Calculated properties

tetragonal SrC2, -0.5% isotropic strain within the (100) plane / r2SCAN / volume: 19.0 Å³ per atom [experiment: unstrained SrC2 (I4/mmm): volume 19.09 Å³/atom (diffraction)]
monoclinic MgSbO2F in No. 11, +1% uniaxial deformation along [001] / r²SCAN+rVV10+SOC / volume: 13.1 Å³ per atom
rhombohedral Cu3TaS3Te in No. 160 / PET-MAD-S 1.6 (machine-learned potential) / volume: 22.0 Å³ per atom
wurtzite BeS in P63mc, -1% biaxial strain in the (0001) plane / PET-MAD-S 1.6 (machine-learned potential) / mean lattice thermal conductivity at 300 K: 144.5 W/(m K) / lattice thermal conductivity across the c axis at 300 K: 151.7 W/(m K) / lattice thermal conductivity along the c axis at 300 K: 130.1 W/(m K) / mean lattice thermal conductivity at 300 K with a single isotope of each element: 155.8 W/(m K)